First-principles data

compound  symmetry  case  method  remark  result  lab value
CsLuRuH$_6$  F-43m, no. 216  -  PET-OMAD-S (machine-learned potential)  -  frequency of the lowest Γ-point optical mode (negative values denote imaginary frequencies) -421.8 cm⁻¹  -
wolframite-type InTaO$_4$  -  shear strain of +6.75% between the [100] and [010] directions  r²SCAN  -  frequency of the lowest Γ-point optical mode (negative values denote imaginary frequencies) 105.1 cm⁻¹; mean clamped-ion dielectric constant 4.467; orientationally averaged refractive index in the long-wavelength limit 2.114  -
ScBiO$_3$  R-3, no. 148  under 2 GPa  HSE06  -  calculated minimum direct band gap 3.396 eV  -
MgY2GeO6  R-3  -  PBEsol+SOC  -  calculated minimum direct band gap 4.984 eV  -
Sr$_2$IrPtIn$_4$  Amm2, no. 38  -  r²SCAN  -  near-Fermi-level density of states (DOS, window half-width ≈ 0.2 eV) 0.413 states/eV per atom  -
LaCoPoO$_6$  P312, no. 149  (0001) in-plane biaxial strain of +3%  r²SCAN  without LO-TO splitting  top zone-centre optical mode 641 cm⁻¹  -
Lu$_2$OSeF$_2$  R-3m, no. 166  (11-20) in-plane biaxial strain of -2%  PBEsol  -  strain energy per atom 7.851 meV/atom; avg. in-plane stress (+ = tension) -4.531 GPa  -
monoclinic GaTe  -  -  HLE17  -  calculated minimum direct band gap 1.360 eV  band gap 1.66 eV (monoclinic layered, photoluminescence)
Au1 N1 Ti3  Pm-3m  (001) in-plane biaxial strain of +3%  HSE06  -  calculated E$_{gap}$ 0.00 eV  -
MgCd4Se4S  P1  -  PET-OMAD-S+D3(BJ) (machine-learned potential)  -  bulk modulus B 56 GPa  -
cubic BaFeO$_3$  Pm-3m, no. 221  under 6 GPa  HSE06  -  average volume per atom 11.8 Å^3/atom  BaFeO3 (R3m) at ambient pressure: volume 13.08 Å³/atom (293 K, diffraction)
SrSc$_2$O$_4$  C2/m, no. 12  -  HISS+SOC  -  calculated minimum direct band gap 5.803 eV  -